DFT results

When C28H18N2O2 (P21/c) is measured, a = 21.28, b = 7.011, c = 6.54 Å (single crystal, 271 K, single-crystal X-ray diffraction, on the paper's own axes). At the r²SCAN+D3(BJ) level, monoclinic C28H18N2O2 (#14) (at a pressure of 6 GPa) shows a lattice constant a of 20.69 Å, a lattice constant b of 6.091 Å, a lattice constant c of 5.956 Å, a density of 1.834 g/cm³, a mean distance to the nearest neighbour of 1.144 Å and a shortest distance from H to its first shell of neighbours of 1.012 Å.
At the HSE06 level, tetragonal NaGaTe2 (#115) (+0.5% (001) biaxial strain) shows a lattice constant a of 4.310 Å, a lattice constant c of 7.435 Å, a density of 4.183 g/cm³, a mean distance to the nearest neighbour of 2.755 Å, a shortest distance from Te to its first shell of neighbours of 2.654 Å and a longest distance from Te to its first shell of neighbours of 2.654 Å.
According to r²SCAN, orthorhombic Cr4CoNiB4 (#47) (-2% (100) biaxial strain) has a lattice constant a of 3.075 Å, a lattice constant b of 4.263 Å, a lattice constant c of 6.455 Å, a density of 7.239 g/cm³, a mean distance to the nearest neighbour of 1.966 Å and a shortest distance from Co to its first shell of neighbours of 1.987 Å.
According to r²SCAN, cubic Cd3SbBr3 (#221) (-3.6% (111) biaxial strain) has a lattice constant a of 5.783 Å, a density of 6.022 g/cm³, a mean distance to the nearest neighbour of 2.892 Å, a shortest distance from Cd to its first shell of neighbours of 2.892 Å, a longest distance from Cd to its first shell of neighbours of 2.892 Å and a strain normal to the (111) plane of 3.906 %.